DFT results

MgVF6 (C2/m), -1% biaxial strain in the (100) plane / DFT (PBEsol) / net magnetization: 0.12 μB/atom
MnRh (Pm-3m), spins parallel / DFT (r2SCAN) / net magnetization: 2.09 μB/atom
Fe₅Co₂Ni (R3m), biaxially strained by +1.2% in the (0001) plane / DFT (r2SCAN) / net magnetization: 2.33 μB/atom
CaMnO₂ (P4/mmm), ↑↓↑↓ spin order / optPBE-vdW / net magnetization: 0.00 μB/atom
Co2NiAl5 (R-3m), at 1.5 GPa / DFT (r2SCAN) / net magnetization: 0.46 μB/atom
RuInO₄ (P2₁/c), biaxially strained by +3% in the (001) plane / DFT (r2SCAN) / net magnetization: 0.49 μB/atom
FeRh₄AuGa₂ (P4/mmm), biaxially strained by +3% in the (001) plane / DFT (PBEsol) / net magnetization: 0.57 μB/atom
cubic BaFeO3 (Pm-3m), -1.2% uniaxial strain along [001] / DFT (PBEsol) / net magnetization: 0.70 μB/atom; vs experiment: unstrained BaFeO3 (cubic perovskite, Pm-3m): saturation moment per atom 0.7 μB (powder, in a saturating field, magnetisation)
UIr₂ (Fd3̄m) / DFT (PBEsol) / net magnetization: 0.35 μB/atom
Mn₃CoPtNi (P4mm) / DFT (r2SCAN) / net magnetization: 2.32 μB/atom
MnCo2Pd8 (C2/m) / DFT (PBEsol) / net magnetization: 0.94 μB/atom
InZnVF6 (P312), spins alternating (10-11) planes / DFT (PBEsol) / net magnetization: 0.00 μB/atom
BaEu₂Cu₆Al₃ (C2/m), biaxially strained by +2.4% in the (010) plane / HSE12s / net magnetization: 1.27 μB/atom
LiGaMn2O6 (R3), spins alternating (0001) planes / WC / net magnetization: 0.00 μB/atom
PuGe₃ (P4/mmm) / HISS / net magnetization: 0.00 μB/atom
MgMn₃SeTe₃ (Amm2), lattice parameters set to MgZn₃SeTe₃ values / GAM / net magnetization: 1.88 μB/atom
FeRu₃ (I4/mmm) / r²SCAN+rVV10 (remark: not the ground state) / net magnetization: 0.53 μB/atom
FeRh₇ (I4/mmm) / DFT (PBEsol) / net magnetization: 0.35 μB/atom
Hf2MoMn3 (R-3m) / optPBE-vdW / net magnetization: 0.45 μB/atom
NaFeF₆ (R3̄) / DFT (r2SCAN) / net magnetization: 0.38 μB/atom
TiAl3-type VPt₃, ferromagnetic configuration / TM / net magnetization: 0.17 μB/atom; vs experiment: VPt3 (I4/mmm): saturation moment per atom 0.025 μB (4.2 K, high-field magnetization to 150 kOe)
B2 TiCo (Pm3̄m) / SCAN / net magnetization: 0.45 μB/atom
LaMnSiN (P4/nmm), -1.2% uniaxial strain along [001] / DFT (r2SCAN) / net magnetization: 0.52 μB/atom
CrMnPt₄Al₂ (P4/mmm) / DFT (r2SCAN) (remark: not the ground state) / net magnetization: 1.05 μB/atom
CoPd₅ (R32), pressure: 6 GPa / DFT (PBEsol) / net magnetization: 0.64 μB/atom
La₂Rh₄FeAs₃ (P4̄m2) / revTPSS / net magnetization: 0.30 μB/atom
MoAu5 (P-62m), +2% biaxial strain in the (0001) plane / vdW-DF-cx / net magnetization: 0.14 μB/atom
TiMnGaC (P6̄m2) / TM / net magnetization: 0.33 μB/atom
MnCu₄ZnGaSn (P4/mmm) / DFT (PBEsol) / net magnetization: 0.46 μB/atom
Co₂Fe (I4/mcm) / hybrid DFT (HSE06) / net magnetization: 2.19 μB/atom
NbMn₂Ga (Fm3̄m), ferromagnetic configuration / DFT (PBEsol) / net magnetization: 0.50 μB/atom
GdZnSi (P6̄m2) / WC / net magnetization: 2.41 μB/atom